Simulation summary

rhombohedral bismuth(III) telluride was studied in sX-LDA, where its calculated band gap equals 0.65 eV. Experimentally, it has a band gap of 0.17 eV (rhombohedral tetradymite).

Within GGA-PBEsol, Ba3Ti2O7 [Fmm2] (-2.25% uniaxial strain along [010]) is found to have a static dielectric constant of 37.5.

Mo2W2NbC5 [P3m1, trigonal] was studied in GGA-PBEsol, where its resistivity at 300 K equals 20.0 μΩ cm.

Si7C [Pmm2, orthorhombic] (uniaxial strain ∥ [100]: -2.4%, transverse dimensions constant) was studied in HSE06, where its calculated band gap equals 0.00 eV.

Mg4HgO5 [C2/m] was studied in r²SCAN, where its mean distance from the Hg site to its 6 nearest neighbours equals 2.362 Å.

IrLiCs2O6 [Fm-3m, cubic] was studied in MACE-MPA-0+D3(BJ) (machine-learned potential) (remark: without LO-TO splitting), where its highest zone-center phonon frequency equals 692 cm⁻¹.

Within TASK, HfTiSn2C4 [P3m1] is found to have a calculated band gap of 1.65 eV.

TiHfGe2Si2 [C2, monoclinic] was studied in r²SCAN, where its resistivity at 300 K equals 13.9 μΩ cm.

Within optB86b-vdW, Ta2W4Nb [R-3m] (remark: doubtful: it includes the strain energy of another functional's geometry) is found to have a formation energy of -0.07 eV per atom.

PdPtRhTa [I-4m2, tetragonal] was studied in SevenNet-0 (machine-learned potential), where its formation energy equals -0.64 eV per atom.

GaAgSeTe [Cc, monoclinic] was studied in HSE06 (remark: without LO-TO splitting), where its highest zone-center phonon frequency equals 232 cm⁻¹.

AgW2Ta2 [I4/mmm, tetragonal] was studied in MACE-MPA-0 (machine-learned potential) (remark: doubtful: it relaxed to a cell whose proportions differ from the given one's by over 8%), where its lowest optical phonon at the zone centre (negative if imaginary) equals 66.71 cm⁻¹.

Ge3TaC [Pm-3m, cubic] was studied in GGA-PBEsol, where its volume equals 15.0 Å³ per atom.

Na3Li3H4At2 [C222] was studied in AM05 (remark: doubtful: it includes the strain energy of another functional's geometry), where its energy of mixing from Na3H2At and Li3H2At in the I4/mmm structure equals 4.465 meV/atom.

Within SevenNet-0 (machine-learned potential), La6As3P [Cm, monoclinic] (uniaxial strain ∥ [100]: +1.5%, transverse dimensions constant) (remark: without LO-TO splitting) is found to have a highest zone-center phonon frequency of 218 cm⁻¹.

Al4PdCu3Zr4 [P2/m, monoclinic] was studied in r²SCAN (remark: doubtful: the cells may be in different spin or electronic states, so their differences needn't come from the stated change), where its energy of mixing from ZrCuAl and ZrPdAl in the Imma structure equals -4.772 meV/atom.

BaNd3N [Pm-3m, cubic] was studied in GGA-PBEsol, where its density of states within about 0.2 eV of the Fermi level equals 4.531 states/eV per atom, its spin polarisation near the Fermi level equals 73.51 % and its largest spin moment on one atom equals 3.222 μB.

Within PET-OMAD-S (machine-learned potential), Be3MgS2Te2 [R3m, rhombohedral] is found to have a shear modulus (Hill average) of 25.89 GPa, a Young's modulus (Hill average) of 67.80 GPa, an elastic constant C11 of 96.12 GPa, an elastic constant C12 of 33.91 GPa, an elastic constant C13 of 33.69 GPa and an elastic constant C33 of 147.8 GPa.

Within GGA-PBEsol, Zn2BeHgS2Se2 [P2, monoclinic] (+4.5% [001]/[010] shear strain) is found to have a lowest optical phonon at the zone centre (negative if imaginary) of 47.06 cm⁻¹.

SnThK2S4 [P2/m, monoclinic] (at the lattice parameters of Rb2ThSnS4) was studied in HISS+SOC, where its calculated band gap equals 2.27 eV.

Al7GaC2O8 [Cm] was studied in r²SCAN (remark: doubtful), where its hole mass (harmonic mean over directions) equals 5.899 m_e.

Within HSE06, VRb2F4 [I4/mmm, tetragonal] ((001) plane strained biaxially by -0.5%) is found to have a calculated band gap of 3.22 eV.

CaSrBa2O8 [Immm, orthorhombic] was studied in RPA@r2SCAN, where its formation energy equals -2.08 eV per atom.

Ag4K3RbSe4 [I4mm, tetragonal] was studied in r²SCAN, where its calculated band gap equals 0.95 eV.